Computed values

columbite titanium dioxide(100) surface, thickness t = 11.3 Å by PBE0 -> ionization potential 9.3 eV [lab value: TiO2 (phase not stated): ionisation energy = 7.3 eV]
ordered MgSn0.5Si0.5N2(100) surface (I-4), thickness t = 11.8 Å by r²SCAN+D3(BJ) -> ionization potential 5.4 eV
B2NP(11-20) surface (R3m), thickness t = 8.7 Å by HSE06 -> ionization potential 5.3 eV
monoclinic zirconia(010) surface (P2_1/c), thickness t = 7.8 Å by LDA -> ionization potential 3.9 eV
rhombohedral lanthanum oxyfluoride(0001) surface, thickness t = 13.4 Å by PBEsol+D3(BJ) -> ionization potential 5.6 eV
CdF2 (cadmium fluoride), isolated sheet by revPBE+D3(BJ) -> ionization potential 8.7 eV
zinc-blende indium antimonide(110) surface, thickness t = 9.2 Å by PBEsol -> ionization potential 4.6 eV [lab value: ionisation energy = 4.84 eV (single crystal, (110) face, 1x1 surface)]
rhombohedral tungsten disulfide, isolated sheet, 2L by PBE+D3(BJ) (remark: doubtful) -> ionization potential 5.2 eV [lab value: WS2 (R3m): ionisation energy = 5.74 eV (film, 1 layer)]
Al5P2As3 (I-4m2), (100) surface, 7.9 Å film by LDA -> ionization potential 5.6 eV
LiAgF2(110) surface (I-42d), thickness t = 9.2 Å by HSE06@PBE -> ionization potential 7.8 eV
ordered CdSe0.5Te0.5(11-20) surface (P3m1), thickness t = 8.9 Å by PBEsol -> ionization potential 5.6 eV
ordered AlP0.5As0.25Sb0.25(11-20) surface (R3m), thickness t = 4.0 Å by PBEsol -> ionization potential 5.7 eV
TlI (thallium iodide) (Cmcm), isolated sheet, 2L by rev-vdW-DF2 -> ionization potential 5.3 eV [lab value: TlI (Cmcm): ionisation energy = 5.6 eV (photoelectric emission)]
NaCdSb(010) surface (Pnma), thickness t = 9.4 Å by LDA -> ionization potential 4.0 eV
shcherbinaite (vanadium pentoxide), (010) surface, thickness t = 5.8 Å by r²SCAN -> ionization potential 6.9 eV
InSe, sheet by PBE -> ionization potential 5.9 eV
diamond cubic Si (Fd-3m), (110) surface, 17.4 Å film, hydrogen-capped by PBEsol -> ionization potential 4.6 eV
wurtzite aluminum arsenide(11-20) surface, thickness t = 8.1 Å by PBE -> ionization potential 5.5 eV [lab value: AlAs (F-43m): ionisation energy = 6 eV]
Bi3SbTe6 (Pm), isolated sheet, 2L by LDA -> ionization potential 5.3 eV
ordered Sn0.5Ge0.5Se0.5Te0.5 (Pm), isolated sheet, 2L by rev-vdW-DF2 (remark: doubtful) -> ionization potential 5.0 eV
LiNbS3(11-20) surface (R3c), thickness t = 9.5 Å by HSE06@PBE -> ionization potential 7.0 eV
ordered AlSe0.5S0.5, isolated sheet by LDA -> ionization potential 6.0 eV
ordered Hf0.5Ti0.5O2(100) surface (C2/m), thickness t = 15.0 Å by PBEsol -> ionization potential 6.0 eV
Tl2ZnGeSe4(100) surface (I-42m), thickness t = 4.0 Å by PBEsol -> ionization potential 5.5 eV
clausthalite (lead selenide), (110) surface, thickness t = 4.4 Å by HSE06 -> ionization potential 5.3 eV
ordered Sn0.5Ge0.25Si0.25(11-20) surface (R3m), 6.4 Å thick hydrogen-passivated film by r²SCAN -> ionization potential 4.9 eV
TiSnO4(010) surface (Cmmm), thickness t = 13.3 Å by LDA -> ionization potential 7.6 eV
SnSSe (P3m1), isolated sheet, 3L by rev-vdW-DF2 (remark: doubtful) -> ionization potential 6.0 eV
corundum-type rhodium(III) oxide(0001) surface, thickness t = 6.9 Å by PBEsol -> ionization potential 4.9 eV
ferroelectric orthorhombic hafnium oxide(100) surface, thickness t = 5.3 Å by revPBE -> ionization potential 7.1 eV
ZrSiO4 (zirconium silicate) (I-4m2), (100) surface, thickness t = 5.6 Å by PBE -> ionization potential 5.8 eV
ScSbSeTe2, neutral Te-on-Se antisite in a sheet, 35-site supercell by r²SCAN (remark: doubtful) -> ionization potential 5.2 eV